In experiments on unstrained CdSe (hexagonal, P63mc), the band gap is 1.74 eV. According to HSE06, wurtzite cadmium(II) selenide in P6₃mc, No. 186 (+0.75% biaxial strain parallel to (0001)) has a calculated min. direct gap of 1.630 eV.
According to r2SCAN, Ba2PbSnO6 in P4/mmm (+1% uniaxial strain along [110], other dimensions held) has a nearest-neighbor distance averaged over all atoms of 2.260 angstrom, a minimum first-shell coordination distance d_min of Sn of 2.056 angstrom and a distance from Sn to its farthest first-shell neighbor of 2.107 angstrom.
At the PBE level, Ga₄PAs₃ in P3m1, No. 156 shows a heat of formation of -0.35 eV atom⁻¹.
At the PBEsol level, a 2D form of GeSb₂Se₂Te₂ (biaxial in-plane strain ε = +1.5%) shows a nearest-neighbor distance averaged over all atoms of 2.858 angstrom, a geometric thickness (center to center of the outermost atoms) of 10.48 angstrom, a minimum first-shell coordination distance d_min of Te of 2.966 angstrom and a distance from Te to its farthest first-shell neighbor of 3.132 angstrom.
At the PBEsol level, ZrVSiGe in Pmm2, No. 25 (under 7.5 GPa) shows a distance from Ge to its farthest first-shell neighbor of 3.037 angstrom and a dilatation ΔV/V of -4.703 %.
According to GFN1-xTB (tight binding), SnGe in Pmma (+0.75% shear strain between [100] and [010]) has a lowest optical phonon frequency at Γ (imaginary shown as negative) of 23.42 cm⁻¹.
When LiBr (Fm-3m) is measured, the band gap is 7.6 eV. According to PBE0, lithium bromide in F4̄3m, No. 216 has a calculated E_gap of 6.94 eV.
When AlN (P63mc) is measured, the shear modulus is 135 GPa (isotropic average of measured elastic constants), the Young's modulus is 350 GPa (hexagonal, ceramic), the C11 is 410.5 GPa (single crystal, 300 K), the C33 is 389 GPa and the C44 is 120 GPa (wurtzite, 300 K). At the LDA level, wurtzite aluminium nitride in P6₃mc, No. 186 shows a Hill-averaged shear modulus GH of 123.8 GPa, a Hill-averaged Young's modulus of 310.5 GPa, an elastic modulus C11 of 396.2 GPa, an elastic modulus C33 of 369.8 GPa and an elastic modulus C44 of 115.2 GPa.
At the PBEsol level, TiTaO₄ in Cmmm, No. 65 shows an a of 6.619 angstrom, a lattice parameter b of 6.748 angstrom, a unit-cell edge length c of 2.984 angstrom, a density of 7.298 g/cm³, a nearest-neighbor distance averaged over all atoms of 1.997 angstrom and a minimum first-shell coordination distance d_min of Ti of 1.988 angstrom.
According to LDA, LaZnSb₂ in P4/nmm, No. 129 (remark: without LO-TO splitting) has an ω_max(Γ) of 159 cm⁻¹.
At the r2SCAN level, Sn₃Sb in Pmmm, No. 47 shows a calculated E_gap of 0.00 eV.
According to PBEsol, MnNi₆Al in P4/mmm, No. 123 has a calculated E_gap of 0.00 eV.
According to MS2, a sheet of In6Se5S has a calculated min. direct gap of 1.964 eV.
According to PBE+D3(BJ), W₃MoS₈ in Imm2, No. 44 (-1.6% biaxial strain parallel to (010)) has an average volume per atom of 16.9 Å^3/atom.
At the SevenNet-l3i5 (machine-learned potential) level, K₂CuSbCl₆ in Fm3̄m, No. 225 shows an average volume per atom of 27.6 Å^3/atom.
According to PBEsol, LiPTeO6 in Imma has a calculated E_gap of 1.85 eV.